[DFT (PBEsol)] Hf₂AgNi₃Al₂ intermetallic (space group P4̄m2, #115) (remark: without LO-TO splitting): ω_max(Γ) = 293 cm^-1
[EAM (force field)] 2H-Au, uniaxially strained by -0.5% along [112̄0] (remark: without LO-TO splitting): ω_max(Γ) = 128 cm^-1
[r2SCAN meta-GGA] Gd₂MnCo₂ intermetallic (space group Immm, #71) (remark: without LO-TO splitting): ω_max(Γ) = 186 cm^-1
[DFT (PBEsol)] Rb2CdBr4 (space group I4/mmm), on the lattice of Rb2CrBr4 (remark: without LO-TO splitting): ω_max(Γ) = 224 cm^-1
[HSE06 hybrid DFT] PbZn₄Se₂Te₃ (space group R3m, #160) (remark: without LO-TO splitting): ω_max(Γ) = 216 cm^-1
[r2SCAN meta-GGA] ZnS (space group P63mc), +1% biaxial strain in the (0001) plane (remark: without LO-TO splitting): ω_max(Γ) = 338 cm^-1 [lab value: unstrained ZnS (F-43m): highest zone-centre phonon = 277.5 cm⁻¹ (16 K, Raman scattering)]
[DFT (PBEsol)] Al₃PAs₂ (space group P3m1, #156), external pressure of 3 GPa (remark: without LO-TO splitting): ω_max(Γ) = 444 cm^-1
[PET-MAD-S 1.6+D3(BJ) (machine-learned potential)] strontium palladium bromide SrPdBr₆ (space group R3̄m, #166) (remark: doubtful: it relaxed to a cell whose proportions differ from the given one's by over 8%; without LO-TO splitting): ω_max(Γ) = 236 cm^-1
[bond-order (force field)] ZnTe (space group P6422) (remark: doubtful: it relaxed to a cell whose proportions differ from the given one's by over 8%; without LO-TO splitting): ω_max(Γ) = 252 cm^-1 [lab value: ZnTe (F-43m): highest zone-centre phonon = 176.8 cm⁻¹ (inelastic neutron scattering at room temperature)]
[r2SCAN meta-GGA] α-Zn₂V₂O₇ (space group C2/c, #15) (remark: without LO-TO splitting): ω_max(Γ) = 980 cm^-1
[DFT (PBEsol)] Zn₂HgGe₃As₆ (space group C2, #5) (remark: without LO-TO splitting): ω_max(Γ) = 268 cm^-1
[DFT-LDA] Ba2Sc2O5 (space group P4/mmm) (remark: without LO-TO splitting): ω_max(Γ) = 769 cm^-1
[DFT (PBEsol)] BaCuGa (space group P4/nmm) (remark: without LO-TO splitting): ω_max(Γ) = 196 cm^-1
[DFT (PBEsol)] ZnGa₄P₄S (space group R3m, #160), +1.5% (112̄0) biaxial strain (remark: without LO-TO splitting): ω_max(Γ) = 368 cm^-1
[DFT (PBEsol)] ordered Zn₀.₂₅Hg₀.₇₅S (space group I4̄2m, #121) (remark: without LO-TO splitting): ω_max(Γ) = 296 cm^-1
[HSE06 hybrid DFT] Pt₂CoAl₃ intermetallic (space group P4/mmm, #123), uniaxially strained by +1.5% along [110] (remark: without LO-TO splitting): ω_max(Γ) = 383 cm^-1